Calculations on h-BN (P6$_{3}$/mmc, No. 194) (at a pressure of 1.5 GPa) with DFT-LDA yield a calculated E$_{g}$^dir of 3.257 eV. As measured, BN (hexagonal layered, P63/mmc) has a smallest direct gap of 6.36 eV (film, 300 K, photocurrent excitation spectroscopy).